DFT results

We ran SevenNet-0+D3(BJ) (machine-learned potential) on P-AuBr ((001) biaxial strain, ε = -0.8%) and found that its volume is 27.0 A^3/atom. Experiment gives unstrained AuBr (P42/ncm) a volume of 28.02 Å³/atom (diffraction).